DFT results

| Compound | Space group | Case | experiment | Theory | Remark | Result |
|---|---|---|---|---|---|---|
| vacancy-ordered double perovskite Cs₂TeI₆ | - | - | - | DFT (LDA) | - | volume per atom 41 Å3/atom |
| orthorhombic Ga₇AlSb₈ | Pmm2 | - | - | PET-MAD-S 1.6 (machine-learned potential) | - | lowest zone-center optical phonon frequency (negative if imaginary) 44.54 1/cm |
| YSc2Al2N5 | Imm2 | - | - | PET-MAD-S 1.6+D3(BJ) (machine-learned potential) | - | formation energy -1.7 eV/atom |
| rhombohedral MgCd₃Zn₃Se₇ | R3m | +3% biaxial strain in the (0001) plane | - | PET-OMat-S (machine-learned potential) | - | strain energy per atom 12.84 meV per atom; mean in-plane stress σ∥ (positive = tensile) 2.439 GPa |
| rhombohedral NaAgClBr | R3m | - | - | PBE+D3 | without LO-TO splitting | top zone-centre optical mode 175 1/cm |
| cubic HfSiO₄ | F-43m | -1% biaxial strain in the (001) plane | unstrained HfSiO4 (I41/amd): volume 10.73 Å³/atom (diffraction) | SevenNet-l3i5 (machine-learned potential) | - | volume per atom 23 Å3/atom |
| tetragonal SmLaSb₂Te₂ | P4mm | +1.5% biaxial strain in the (100) plane | - | DFT-PBEsol | - | unit cell dimension c 9.440 angstrom; D_calc 7.336 g/cm3; mean nearest-neighbour (NN) spacing 3.149 angstrom; shortest La–X distance (X in the first shell) 3.201 angstrom; distance from La to its farthest first-shell neighbor 3.445 angstrom; strain perpendicular to the (100) plane -1.196 % |
| monoclinic Cu₂GaAlO₄ | C2/m | -1.5% biaxial strain in the (001) plane, other dimensions held | - | PBE+D3(BJ) | - | theoretical minimum direct band gap 1.511 eV |
| monoclinic ZrTa₄C₅ | C2/m | +0.8% biaxial strain in the (001) plane | - | DFT-r2SCAN | - | unit cell dimension a 10.65 angstrom; unit-cell parameter b 3.210 angstrom; unit cell dimension c 7.792 angstrom; D_calc 12.55 g/cm3; mean nearest-neighbour (NN) spacing 2.228 angstrom; shortest Zr–X distance (X in the first shell) 2.293 angstrom |
| cubic BaZrO3 | Pm-3m | -1% biaxial strain in the (111) plane | unstrained BaZrO3 (Pm-3m): volume 14.73 Å³/atom (diffraction) | PET-MAD-S 1.6 (machine-learned potential) | - | volume per atom 15 Å3/atom |
| RbCdGeAs2 | P-1 | -1.2% uniaxial strain along [100] | - | DFT-PBE | - | distance from Cd to its farthest first-shell neighbor 3.258 angstrom; mean lateral strain ε_lat 0.240 % |
| tetragonal SrTiO₃ | P4mm | - | SrTiO3 (Pm-3m): volume 11.91 Å³/atom (diffraction) | DFT-PBEsol | - | volume per atom 12 Å3/atom |
| VSe₂ | - | 2D form, +1% biaxial strain in its plane | - | DFT-PBEsol | not the ground state; doubtful | magnetic moment 0.1 μB per atom |
| ZrPtSi2 | Pmn21 | -3% biaxial strain in the (001) plane | - | DFT-PBEsol | - | volume per atom 15 Å3/atom |
| hexagonal GeS | P6₃/mmc | - | GeS (Pnma): formation enthalpy -69 kJ/mol, or -0.358 eV/atom (298 K) | PET-OMat-S (machine-learned potential) | doubtful: it includes the strain energy of another functional's geometry | formation energy -0.1 eV/atom |
| MnFeGa | P63/mmc | - | - | MACE-MPA-0 (machine-learned potential) | - | G_Hill 64.23 GPa; aggregate Young's modulus Y (VRH) 164.6 GPa; C11 267.7 GPa; C12 111.1 GPa; C13 40.96 GPa; C33 225.1 GPa |